Calculated properties

SZO (No. 160) by PET-MAD-S 1.6+D3(BJ) (machine-learned potential) => atomic volume 14.2 Å³ per atom [measured: SrZrO3 (Pnma): volume = 13.79 Å³/atom (diffraction)]
Sc6AlN7 (C2/m) by GGA-PBEsol => atomic volume 10.8 Å³ per atom
Cu2ScGaO4 (Imm2) by SevenNet-0 (machine-learned potential) => atomic volume 12.3 Å³ per atom
Ti5Te2Se2 (No. 12), (100) biaxial strain, ε = -1.2% by GGA-PBEsol => atomic volume 18.6 Å³ per atom
ZnSiN2 (P3m1) by GGA-PBE => atomic volume 10.8 Å³ per atom
ordered GaP0.5As0.5 (No. 156) by SevenNet-l3i5 (machine-learned potential) => atomic volume 22.2 Å³ per atom
MoPtS4 (P2/m) by DFT-LDA => atomic volume 17.2 Å³ per atom
rutile magnesium fluoride, uniaxial [100] strain of -1.5% by GGA-PBEsol => atomic volume 10.8 Å³ per atom [measured: unstrained MgF2 (P42/mnm): volume = 10.73 Å³/atom (diffraction)]
barium lithium tin selenide BaLi2SnSe4 (No. 113) by GGA-PBE => atomic volume 30.6 Å³ per atom
CoCuIn3 intermetallic (No. 156) by PET-OMat-S (machine-learned potential) => atomic volume 18.7 Å³ per atom
Nb4S5Se3 (P3m1) by GFN1-xTB (tight binding) => atomic volume 16.5 Å³ per atom
lead tin selenide Pb3Sn2Se5 (No. 12) by SCAN => atomic volume 28.3 Å³ per atom
WZ gallium(III) arsenide, (0001) biaxial strain, ε = -2.4% by DFT-LDA => atomic volume 21.3 Å³ per atom [measured: unstrained GaAs (F-43m): volume = 22.59 Å³/atom (diffraction)]
WTaAl2 intermetallic (No. 156) by GGA-PBE => atomic volume 16.6 Å³ per atom
barium lanthanum silver oxide Ba2LaAg5O6 (No. 12) by MACE-MPA-0 (machine-learned potential) => atomic volume 17.6 Å³ per atom
ordered Mg0.4Zn0.6O (No. 8) by r2SCAN meta-GGA => atomic volume 11.8 Å³ per atom